When Ga3InO6 in P-1 is calculated with HSE06, the calculated band gap is 3.71 eV. In experiments on In0.5Ga1.5O3 (alloy, monoclinic beta-Ga2O3 type (dominant), C2/m), the band gap is 4.55 eV (film).
We ran HSE06 on W6GdLa3O24 in P1 and found that its calculated band gap is 5.10 eV.
We ran r2SCAN on PdRhSrBaB2N2 in P-4m2 and found that its calculated band gap is 0.00 eV.
When Th2Zn6Y2O6S7 in P-4m2 is calculated with r2SCAN, the calculated band gap is 2.81 eV.
When TcK2O3F3 in P3m1 is calculated with HSE06, the calculated band gap is 4.39 eV.
When SnF2·H2O in Cm is calculated with HSE06, the calculated band gap is 3.95 eV.
We ran DD-r2SCANH with spin-orbit coupling on ZrBa2Se2S2 in I4/mmm and found that its calculated band gap is 1.42 eV.
We ran HSE06+D3 on chalcopyrite CuBSe2 in I-42d and found that its calculated band gap is 2.27 eV.
We ran HSE06 on pyrochlore Ta2Cd2O7 and found that its calculated band gap is 3.64 eV. Measurements on Ta2Cd2O7 (Fd-3m) find a band gap of 3.35 eV.
When Sr3(SO4)F4 in Pmma is calculated with HSE06, the calculated band gap is 7.03 eV.
When CoY3Li2C3 in P42/mmc is calculated with r2SCAN, the calculated band gap is 0.00 eV.
When Bi2Hf5H4 in I4/mmm is calculated with HSE06, the calculated band gap is 0.00 eV.
We ran r2SCAN+rVV10 on AlAsO4 in I41md and found that its calculated band gap is 1.70 eV.
We ran r2SCAN on Pt2WTa in P4/mmm and found that its calculated band gap is 0.00 eV.
When NbXeF7 in P21/c is calculated with an optimally tuned hybrid with spin-orbit coupling, the calculated band gap is 8.53 eV.
We ran TASK on Sn5Ga3Cu3Ir8Ta8 in R3m and found that its calculated band gap is 0.95 eV.